Simulation summary

NbAu<sub>2</sub> [Cmmm] / r2SCAN+SOC / volume 17 Å³ per atom [observed: NbAu2 (P6/mmm): volume = 16.89 Å³/atom (diffraction)]